First-principles data

Formula & Space group & System & experiment & Functional & Remark & Result \\
\hline
BaCaCr$_2$O$_6$ & P4/mmm, tetragonal & -2% biaxial strain in the (001) plane & - & MACE-MPA-0 (machine-learned potential) & not the ground state & E(ε) − E(0) 7.113 meV/atom; average of the two in-plane principal stresses (tension taken as positive) -4.799 GPa \\
Ni4ZnO5 & Immm & - & - & GGA-PBEsol & - & density of states within about 0.2 eV of the Fermi energy 0.605 states/eV per atom; spin polarisation near the Fermi level -18.67 %; largest single-site spin moment (m$_{max}$) 1.361 μ_B \\
rock-salt LaN & Fm-3m & - & volume 18.30 Å³/atom (diffraction) & r2SCAN+rVV10 & - & cell volume per atom 18.5 Å^3/atom \\
ZrSnS2Se2 & - & sheet, -2% uniaxial strain along a shortest lattice vector & - & HSE03 & doubtful & IP 6.42 eV \\
CoCl$_2$ & - & isolated sheet, +4% uniaxial strain along a shortest lattice vector & - & r²SCAN & - & magnetic moment per atom 1.00 μB per atom \\
cubic CsSnBr$_3$ & Pm$\bar{3}$m, cubic & - & - & GGA-PBE & - & calculated minimum direct band gap 0.343 eV \\
Pb$_3$Sn$_5$ & C222, orthorhombic & - & - & GGA-PBEsol & - & density of states within about 0.2 eV of the Fermi energy 0.509 states/eV per atom \\
Zr$_2$TaCo$_2$Si$_3$ & Cmc2$_1$, orthorhombic & - & - & PW91 & doubtful: it includes the strain energy of another functional's geometry & ΔE$_f$ -0.78 eV per atom \\
NbAl$_2$ & Fm$\bar{3}$m, cubic & - & - & PET-OMat-S (machine-learned potential) & - & cell volume per atom 20.4 Å^3/atom \\
SrCN$_2$ & R$\bar{3}$m, rhombohedral & on the lattice of CaCN2 & - & GGA-PBE & - & softest optical mode frequency at q = 0 (negative if unstable) 267.3 cm⁻¹; average electronic part of the relative permittivity 3.458; direction-averaged n(0) 1.859; signed birefringence (n$_ε$ − n$_ω$) 0.497 \\
BaIn$_4$Ge$_3$ & P4/mmm, tetragonal & - & - & DFT-LDA & - & ΔE$_f$ -0.18 eV per atom \\
Al$_4$Bi$_2$AsSb & P$\bar{4}$2m, tetragonal & - & - & PET-OMAD-S (machine-learned potential) & - & ΔE$_f$ -0.05 eV per atom \\
W$_3$MoO$_{12}$ & P4, tetragonal & -1% uniaxial strain along [001] & - & GGA-PBEsol & - & mean transverse normal strain 0.192 % \\
RbAsF$_6$ & R$\bar{3}$, rhombohedral & - & - & r2SCAN+D4 & - & cell volume per atom 14.7 Å^3/atom \\
Cd3Be3SSe5 & P3m1 & - & - & PET-OMAD-S (machine-learned potential) & - & stiffness matrix element C44 18.91 GPa; Poisson's ratio (Hill) 0.328; longitudinal sound velocity v$_l$ (polycrystalline) 4.282 km s⁻¹; polycrystalline shear wave velocity 2.168 km s⁻¹; Debye temperature (elastic) 259.5 K \\
CoTe & P6$_3$/mmc, hexagonal & - & - & GGA-PBE & without LO-TO splitting & maximum zone-center phonon frequency (no LO-TO splitting) 221 cm⁻¹ \\